r2SCAN+rVV10 predicts that IrTe₆Cl₃ [R3̄c] has a cell volume per atom of 29 Å^3/atom.
r2SCAN+D4 predicts that C₃H₆S₃ [Pmn2₁] has a ΔH_f of -0.1 eV per atom.
r²SCAN predicts that MnBe₂ [P6₃/mmc] has a theoretical density of 4.32 g cm⁻³, a cohesive energy E_c of 3.84 eV per atom and a DOS(E_F) of 0.136 per eV per atom. Measurements on it find a density of 4.494 g/cm³ (X-ray density).
r²SCAN gives AgPbO3 [Im-3] a theoretical density of 8.91 g cm⁻³, an energy relative to the most stable decomposition products of 47 meV atom⁻¹, a cohesive energy E_c of 3.44 eV per atom and a DOS(E_F) of 0.27 per eV per atom.
r²SCAN gives CsCl-type TiRu a bulk modulus B of 231 GPa.
GGA-PBE gives Li3Si [P42/mnm] a cell volume per atom of 19 Å^3/atom.
r2SCAN+rVV10 predicts that Cs2AgAuCl6 [I4/mmm] has a theoretical density of 4.57 g cm⁻³, an energy relative to the most stable decomposition products of -16 meV atom⁻¹ and a cohesive energy E_c of 3.02 eV per atom.
r2SCAN+rVV10 gives La₂PI [P6₃/mmc] a theoretical density of 5.86 g cm⁻³, a cohesive energy E_c of 5.07 eV per atom and a DOS(E_F) of 0.36 per eV per atom.
r²SCAN gives Co₂AlB [Fm3̄m] a bulk modulus B of 240 GPa.
r²SCAN predicts that NaRuO2 [C2/m] has a cell volume per atom of 11 Å^3/atom. Experiment gives NaRuO2 (R-3m) a volume of 10.84 Å³/atom (diffraction).
r²SCAN gives YAlF₆ [Fm3̄m] a theoretical density of 3.04 g cm⁻³, an energy relative to the most stable decomposition products of 43 meV atom⁻¹ and a cohesive energy E_c of 5.76 eV per atom.
HSE gives Hg₂Al₄Po₃Te₅ [Pm] a calculated bandgap energy of 1.9 eV.
r²SCAN predicts that NaMnInS₃ [R3m] has a highest magnetic moment on any atom of 4.12 Bohr magnetons, a magnetization of 0.00 T and a FM stabilisation energy against the most favourable competing order of -128 meV per magnetic atom.
r2SCAN+rVV10 gives Cu₃Mn₂O₄F₂ [P1̄] a highest magnetic moment on any atom of 3.27 Bohr magnetons, a magnetization of 0.00 T and a FM stabilisation energy against the most favourable competing order of -17.3 meV per magnetic atom.
r²SCAN gives KCoAs [P4/nmm] a magnetization M of 0.0 μB/atom.
HSE gives corundum-type Rh₂O₃ a calculated smallest direct gap of 2.72 eV. Experiment gives Rh2O3 (III, Pbca) a band gap of 1.2 eV.